Computed values

[PBE] rhombohedral GaAlIn2S6 (space group R3), neutral Al on the In site (AlIn) (site 2 of 2), 30-atom supercell, referenced to the pure elements (remark: doubtful: it includes the strain energy of another functional's geometry): formation energy = -1.5 eV
[PBEsol] tetragonal FeCrNb2 (space group P4/mmm), (110) surface, 8.6 Å thick layer: mean nearest-neighbor separation = 2.545 angstrom, separation of the film's two opposite outermost atomic planes = 6.516 angstrom, minimum interatomic distance = 2.452 angstrom
[HSE03] orthorhombic W2S3Se (space group Pmn21), 2D sheet, 2-layer: computed band gap = 1.6 eV
[PBE+D3(BJ)] trigonal platinum disulphide (PtS2) (space group P-3m1), 2D sheet, 3-layer: computed band gap = 0.6 eV [experiment: PtS2 (1T layered, P-3m1): band gap = 1.03 eV (few layers, film, 3.8 nm, 77 K, STS)]